Computed values

At the PBE+SOC level, a sheet of Zr₂S₃Se (at the lattice parameters of Sn₂S₃Se) shows a theoretical bandgap of 0.77 eV.
According to DFT-HSE06, Mo₂Se₃Te [P3m1] (-2% biaxial strain parallel to (0001)) has a theoretical bandgap of 1.09 eV. As measured, Mo2Se3Te (alloy, P63/mmc) has an optical gap of 1.42 eV (1 layer, photoluminescence peak).
According to DFT-r2SCAN, WTiO₅ [Pm] has a theoretical bandgap of 1.67 eV.
According to rVV10, Sn₄Si₄Te₉S₃ [P1] (at the lattice parameters of Sn₄Ge₄Te₉S₃) has a theoretical bandgap of 0.76 eV.
At the DFT-HSE06 level, TaNbV2O10 [Pm] (-1.2% biaxial strain in the (100) plane) shows a theoretical bandgap of 3.20 eV.
At the HSE06@PBE level, perovskite LuLaO₃ (+1.6% biaxial strain parallel to (010)) shows a theoretical bandgap of 7.36 eV. In the lab, unstrained LuLaO3 (perovskite, Pnma) shows an optical gap of 5.6 eV.
At the HSE06@PBE level, SnGe3Se4 [Pm] (+1.5% biaxial strain in the (001) plane, other dimensions held) (remark: doubtful: the step to a band edge, which was taken from another method's bands, may not hold here) shows a theoretical bandgap of 1.22 eV.
At the DFT-PBEsol level, Ti₂HfSr₃O₉ [P4/mmm] (+1% biaxial strain parallel to (100)) shows a theoretical bandgap of 1.72 eV.
According to HSE06@PBE, ZrGePbO6 [P2] has a theoretical bandgap of 3.88 eV.
According to HSEsol, PbZrSr₂S₆ [P3̄m1] (under an applied pressure of 4.5 GPa) has a theoretical bandgap of 0.00 eV.
At the DFT-PBEsol level, Al₂GaP₃ [C222] shows a theoretical bandgap of 1.47 eV.
According to HSE06@PBE, WMoSe4 [Pmma] (+1% biaxial strain in the (001) plane, other dimensions held) has a theoretical bandgap of 1.26 eV. Experimentally, Mo0.5W0.5Se2 (monolayer, P63/mmc) has an optical gap of 1.65 eV (monolayer, 12 K, photoluminescence).